We ran r²SCAN on MgAgAs-type TiPtGe (at 3 GPa) and found that its calculated minimum direct band gap is 2.026 eV.
When KNbO2 [R3m] is calculated with M06-SX, the calculated minimum direct band gap is 2.694 eV.
We ran HSE06 on LiInGe2O6 [R3] and found that its calculated minimum direct band gap is 3.755 eV.
We ran HSE06 on Na3LuCl6 [R3] and found that its calculated minimum direct band gap is 6.802 eV.
We ran HSE06 on CsVOBrCl3 [P1] and found that its calculated minimum direct band gap is 2.189 eV.
We ran LDA on sulphur [C2221] (-1.5% equibiaxial strain in (001)) and found that its calculated minimum direct band gap is 1.911 eV.
When MgLuAlO4 [Imma] is calculated with DD-r²SCANH, the calculated minimum direct band gap is 6.628 eV.
We ran OFR2 on Cs2NaInH6 [Fm-3m] (at 1.5 GPa) and found that its calculated minimum direct band gap is 2.112 eV.
When ordered CdSe0.75Te0.25 [R3m] is calculated with r²SCAN, the calculated minimum direct band gap is 0.505 eV.
When ZrSnPtS6 [P3m1] is calculated with HSE06, the calculated minimum direct band gap is 2.068 eV.
We ran HSE06 on ordered Cd0.75Hg0.25Se0.625Te0.375 [P3m1] and found that its calculated minimum direct band gap is 0.380 eV and its orientationally averaged effective hole mass (harmonic average) is 0.213 mₑ.
When InGaBP3 [P3m1] (-0.5% equibiaxial strain in (0001)) is calculated with MN15, the calculated minimum direct band gap is 2.575 eV.
When Au2Cu2TiS4 [I-42m] is calculated with GW (G0W0@r²SCAN), the calculated minimum direct band gap is 1.292 eV.
Measurements on Ga2AlN3 (alloy, P63mc) find a band gap of 4.09 eV (film, photoluminescence peak). When Ga2AlN3 [I-4m2] (at 2.5 GPa) is calculated with mBJ, the calculated minimum direct band gap is 3.614 eV.
We ran PBEsol on Ga2AlNAs2 [I-4m2] (at 5 GPa) (remark: doubtful: the gap is so narrow that the bands may be crossed or inverted) and found that its calculated minimum direct band gap is 0.097 eV.
We ran GW (G0W0@HSE06) on Sb2SnSe5 [P1] (-2.4% biaxial strain in (001), no Poisson relaxation) and found that its calculated minimum direct band gap is 2.558 eV.